Computed values

Compound  Symmetry  System  Method  Remark  Result  expt.
CsScZnF6  P312  -  DD-r2SCANH  -  computed minimum direct band gap 11.52 eV  -
Fe3Co3Pd2  P4mm  at 6 GPa  DFT (PBEsol)  -  dilatation ΔV/V -2.632 %  -
UIrSi2  Immm  -  DFT (r2SCAN)  doubtful  formation energy per atom -0.79 eV per atom  -
LaTlSeTe  P-6m2  -  PET-MAD-S 1.6 (machine-learned potential)  -  formation energy per atom -1.52 eV per atom  -
disodium oxide  P4_2/mnm  -  hybrid DFT (HSE06)  doubtful: it includes the strain energy of another functional's geometry  formation energy per atom -1.18 eV per atom  Na2O (C1 (antifluorite), Fm-3m): formation enthalpy -418 kJ/mol, or -1.444 eV/atom (298 K)
hafnium diselenide  Pca2_1  -  PET-OMat-S (machine-learned potential)  -  polycrystalline shear modulus in the Voigt-Reuss-Hill approximation 34.70 GPa; Young's modulus (Voigt–Reuss–Hill average) 90.54 GPa; isotropic Poisson ratio (VRH) 0.305; polycrystalline longitudinal sound velocity 3.920 km s⁻¹; aggregate shear-wave velocity V_S 2.078 km s⁻¹; θ_D from the mean sound velocity 242.5 K  -
vanadium oxyphosphate  P4_2/mbc  -  DFT (PBEsol)  -  lowest Γ-point phonon frequency excluding acoustic modes (imaginary reported as negative) -25.23 1/cm; average high-frequency dielectric constant 4.063; static refractive index n(0) averaged over directions 2.016; extraordinary minus ordinary refractive index 0.180  -
CrHfF6  I4/mmm  at 9 GPa  DFT (r2SCAN)  -  net spin moment 0.50 μB per atom  -
In2BAl2P5  I-4m2  -  DFT (PBEsol)  without LO-TO splitting  highest optical phonon frequency at Γ 596 1/cm  -
NaTaF6  Fm-3m  +3% biaxial strain in the (111) plane, other dimensions held  DFT (PBEsol)  -  computed minimum direct band gap 6.478 eV  -
MgCdSe2  Amm2  under biaxial strain of +0.5% in the (100) plane  PET-OMat-S (machine-learned potential)  -  cell volume per atom 30.1 A^3/atom  -
Mg2SnBeSe4  C2/m  -  DFT (PBEsol)  -  cell volume per atom 20.4 A^3/atom  -
C9H6FNO3S  P-1  -  rVV10  -  computed minimum direct band gap 2.915 eV  -
Au3AgIn3Bi2  C222_1  -  DFT (PBEsol)  -  DOS near E_F (about ±0.4 eV) 0.362 states/eV per atom  -
MoSn3Te8  P3m1  -  rev-vdW-DF2  doubtful  DOS near E_F (about ±0.4 eV) 0.636 states/eV per atom; maximum local spin moment 1.952 μB  -
Ta2Pt3  Cmcm  -  DFT (r2SCAN)  -  mass per unit volume 19.33 g/cm3; mean NN distance 2.724 Å; unit-cell parameter a 14.22 Å; b-axis length 4.893 Å; c 4.678 Å; mean distance between the tantalum site and the 12 closest atoms 2.864 Å  -
Zn5S3Se2  R3m  -0.75% uniaxial deformation along [0001]  vdW-DF2  -  hole effective mass (harmonic mean over directions) 0.340 m_e; energy relative to the unstrained structure 0.438 meV/atom; uniaxial stress (+ tensile, − compressive) -0.797 GPa  -
Co3Al4  I4/mmm  -  DFT (r2SCAN)  -  stiffness matrix element C13 113.7 GPa; stiffness matrix element C33 220.4 GPa; stiffness matrix element C44 149.7 GPa; maximum local spin moment 1.549 μB; isotropic Poisson ratio (VRH) 0.234; polycrystalline longitudinal sound velocity 7.144 km s⁻¹  -
UWB4  Cmmm  under biaxial strain of +1% in the (001) plane  PET-OMat-S (machine-learned potential)  -  cell volume per atom 10.6 A^3/atom  -
FeIr4In3  P4/mmm  -  PBEsol+SOC  -  DOS near E_F (about ±0.2 eV) 0.514 states/eV per atom; maximum local spin moment 3.105 μB; magnitude of the largest atomic orbital magnetic moment 0.119 μB  -
PbAg2GeO4  I222  -  DFT (PBEsol)  -  strong-absorption onset (α = 10 μm⁻¹) 2.131 eV; R at 589 nm 25.42 %; refractive index at 589 nm 2.957; optical extinction coefficient at a wavelength of 589 nm 0.449; refractive index at 193 nm 1.751; optical extinction coefficient at a wavelength of 193 nm 1.066  -
AgGe2Te3  C2/c  under biaxial strain of -2% in the (010) plane  CHGNet 0.3.0 (machine-learned potential)  -  cell volume per atom 26.4 A^3/atom  -
AgBGeO4  I-4  -  vdW-DF2  -  median of the energy distribution of optical transitions 8.529 eV  -
TeSe3O  P1  at 1 GPa  DFT (PBEsol)  -  m_e* 0.60 m_e  -
C4H6N2S3  P2_1/c  -  HSE06+D3  -  computed VBM–CBM gap 3.75 eV  -
Cs3In3P2  R-3m  -  DFT (PBEsol)  -  cell volume per atom 31.9 A^3/atom  -
C30H18  P2_1/c  -  rVV10  doubtful  m_e* 2.01 m_e  -
B2 TiRu  Pm-3m  -  DFT (LDA)  -  cell volume per atom 13.8 A^3/atom  volume 14.42 Å³/atom (diffraction)
SrTeWO6  P3  -  PET-OMat-S (machine-learned potential)  -  lowest Γ-point phonon frequency excluding acoustic modes (imaginary reported as negative) 101.4 1/cm  -
VFeIrNi  Pmmm  +1% biaxial strain in the (001) plane, other dimensions held  HLE17  doubtful  net spin moment 0.31 μB per atom  -
indium niobate  P2_12_12  -  r2SCAN+rVV10  -  cell volume per atom 12.0 A^3/atom  InNbO4 (P2/c): volume 11.96 Å³/atom (diffraction)
IrCoGa2  P4/mmm  -  MACE-MPA-0 (machine-learned potential)  -  stiffness matrix element C44 81.31 GPa; isotropic Poisson ratio (VRH) 0.357; polycrystalline longitudinal sound velocity 4.868 km s⁻¹; aggregate shear-wave velocity V_S 2.298 km s⁻¹; θ_D from the mean sound velocity 326.4 K  -